First-principles data

Task: estimate the DFT (PBEsol) result for cubic PdTl2F6 (Fm-3m, no. 225) (uniaxial strain ε = -0.75% along [110]) (remark: without LO-TO splitting).
Answer: highest Γ-point phonon frequency 586 cm-1

Q: What does rVV10 give for trigonal NbTaS3Se (P3m1, no. 156) (remark: without LO-TO splitting)?
A: The highest Γ-point phonon frequency is 364 cm-1.

Q: What does r²SCAN+rVV10 give for HfS2 (R-3m) (remark: without LO-TO splitting)?
A: The highest Γ-point phonon frequency is 334 cm-1.
In the lab, HfS2 (P-3m1) shows a highest zone-centre phonon of 338 cm⁻¹ (Raman at room temperature).

Q: What does PET-OMat-S (machine-learned potential) give for orthorhombic In5N4As (Imm2, no. 44) (remark: without LO-TO splitting)?
A: The highest Γ-point phonon frequency is 518 cm-1.

Q: What does vdW-DF3-opt2 give for orthorhombic ordered Hg0.75Zn0.25Se (Amm2, no. 38) (external pressure of 2 GPa) (remark: without LO-TO splitting)?
A: The highest Γ-point phonon frequency is 200 cm-1.

Q: What does HSE06 hybrid DFT give for tetragonal TiRhAg2 (I4/mmm, no. 139) (external pressure of 4.5 GPa) (remark: without LO-TO splitting)?
A: The highest Γ-point phonon frequency is 244 cm-1.

Task: estimate the HSE06 hybrid DFT result for monoclinic CaBi2S3O (Cm, no. 8) (remark: without LO-TO splitting).
Answer: highest Γ-point phonon frequency 403 cm-1

Q: What does MACE-MPA-0 (machine-learned potential) give for tetragonal MoCuNi2 (I-4m2, no. 119) (remark: without LO-TO splitting)?
A: The highest Γ-point phonon frequency is 235 cm-1.

Task: estimate the HSE06 hybrid DFT result for Co2SbAsSe2 (P21) (remark: without LO-TO splitting).
Answer: highest Γ-point phonon frequency 324 cm-1

Task: estimate the PET-OMAD-S (machine-learned potential) result for tetragonal Cs2HgSnSe4 (I-4, no. 82) (remark: without LO-TO splitting).
Answer: highest Γ-point phonon frequency 224 cm-1

Task: estimate the rVV10 result for monoclinic Sc4O4I3Br (Cm, no. 8) (remark: without LO-TO splitting).
Answer: highest Γ-point phonon frequency 557 cm-1

Q: What does DFT (PBEsol) give for trigonal ordered Ga0.5Al0.5As (P3m1, no. 156) (ε_biax = +1% in the (0001) plane) (remark: without LO-TO splitting)?
A: The highest Γ-point phonon frequency is 350 cm-1.